formula & symmetry & case & theory & remark & result & observed \\
\hline
NaBiSSe & R3m & - & PBEsol & without LO-TO splitting & highest optical phonon frequency at Γ 223 cm^-1 & - \\
CdI2-type ferrous bromide & - & - & rev-vdW-DF2 & - & D(E) averaged from about 0.2 eV below to about 0.2 eV above E$_F$ 0.942 states/eV per atom; mean Fermi speed 1.228 10⁵ m/s; spin polarization P close to the Fermi level -100 %; max. atomic spin moment m$_s$ 3.451 μB & ordered moment 4.4 μB (CdI2-type, for Fe) \\
tantalum monocarbide (TaC) & - & (001) thin film, thickness ~9 Å, Zr replacing the outermost Ta atoms & PBEsol & - & work function Φ 3.24 eV & - \\
orthorhombic hafnium germanate (HfGeO$_4$) & Cmmm, #65 & (100) slab, 9.7 Å thick & HSE06@PBE & - & computed minimum direct band gap 2.434 eV & - \\
orthorhombic Al$_3$Pt$_2$Nb & Pmc2$_1$, #26 & - & PBEsol & doubtful: it includes the strain energy of another functional's geometry & ΔH$_f$ -0.65 eV atom⁻¹ & - \\
Al3GaO6 & R3 & Ti substituting for Ga, 1 in 4 & HSE06 & - & computed largest gap near E$_F$ 3.277 eV; computed energy gap between occupied and unoccupied states 3.150 eV; net spin magnetization integrated over the cell 1 μB; max. atomic spin moment m$_s$ 0.912 μB & Al3GaO6 (alloy, R-3c): band gap 7.88 eV (film, XPS energy-loss onset) \\
rhombohedral RbO$_3$Br & R3m, #160 & - & r2SCAN+D4 & - & V/N 17.6 A^3/atom & - \\
AlBN2 & Cm & (010) surface, 6.7 Å film & r²SCAN & - & average nearest-neighbor distance ⟨d$_{NN}$⟩ 1.545 Å; slab thickness d between the centres of the outermost atoms 5.583 Å; smallest interatomic separation 1.325 Å & - \\
trigonal MoVN$_2$ & P$\bar{3}$m1, #164 & (10$\bar{1}$0) slab, 7.2 Å thick & PBEsol & - & surface energy σ 2.44 J m⁻² & - \\
In$_2$AlGaS$_6$ & R3 & point defect Sn$_\text{In}$ (site 1 of 2), 1 in every 6 substituted & PBEsol & - & energy of substitution 0.86 eV & - \\
In2GaP2As & Imm2 & - & LDA & - & a-axis length 4.072 Å; b 12.17 Å; length of lattice vector c 5.765 Å & - \\
monoclinic ordered NiGe$_{0.25}$Si$_{0.75}$ & Pm, #6 & Co-on-Ni substitution (site 3 of 4), 1-in-16 replacement & PBEsol & - & a-axis length 5.172 Å; b 3.339 Å; length of lattice vector c 5.610 Å; average bond length at the dopant site (10 nearest neighbors) 2.462 Å; relative change in mean atomic volume -0.141 % & - \\
orthorhombic NiPdSi$_2$ & Pmn2$_1$, #31 & - & PBEsol & doubtful: it includes the strain energy of another functional's geometry & ΔH$_f$ -0.56 eV atom⁻¹ & - \\
monoclinic ZnCdMgO$_3$ & Cm, #8 & neutral H interstitial, 36 atoms per supercell & r²SCAN & - & computed largest gap near E$_F$ 1.183 eV; computed energy gap between occupied and unoccupied states 0.000 eV & - \\
Pt2GeSi & P21/m & (010) surface, 7.3 Å film & PBE & - & surface energy σ 1.22 J m⁻² & - \\
Ga3AlN2As2 & Cmm2 & neutral Al vacancy, 32-atom cell & RPBE & - & D(E) averaged from about 0.4 eV below to about 0.4 eV above E$_F$ 0.207 states/eV per atom & - \\
Co2RuNi2Si10 & Imm2 & - & r2SCAN+rVV10 & - & D(E) averaged from about 0.4 eV below to about 0.4 eV above E$_F$ 0.274 states/eV per atom & - \\
hexagonal PdBi & P6$_3$/mmc, #194 & (10$\bar{1}$0) slab, 14.7 Å thick & PBEsol & - & surface energy σ 0.81 J m⁻² & - \\
orthorhombic HFeSe$_2$ & Pnnm, #58 & (010) slab, 8.9 Å thick & PET-OMat-S (machine-learned potential) & - & surface energy σ 0.32 J m⁻² & - \\
trigonal Al$_3$Ga$_4$BN$_4$As$_4$ & P3m1, #156 & Sb-on-As substitution (next to 3 Al and 1 Ga), 1-in-8 replacement & LDA & - & D(E) averaged from about 0.4 eV below to about 0.4 eV above E$_F$ 0.152 states/eV per atom & - \\
olivine LiFeAsO4 & Pnma & - & HSE06 & not the ground state & max. atomic spin moment m$_s$ 3.705 μB & - \\
2H-silicon carbide & - & Sb-on-Si substitution, 1-in-18 replacement & RPBE & - & computed largest gap near E$_F$ 2.368 eV; computed energy gap between occupied and unoccupied states 0.000 eV & undoped SiC (2H, P63mc): band gap 3.2 eV \\
ordered In$_{0.5}$Ga$_{0.5}$Se & - & 2D form & PBE+D3(BJ) & - & electron affinity χ 4.14 eV & - \\
orthorhombic CrWGe$_2$Si$_2$ & Amm2, #38 & (010) slab, 6.9 Å thick & PBE & doubtful & D(E) averaged from about 0.2 eV below to about 0.2 eV above E$_F$ 0.859 states/eV per atom & - \\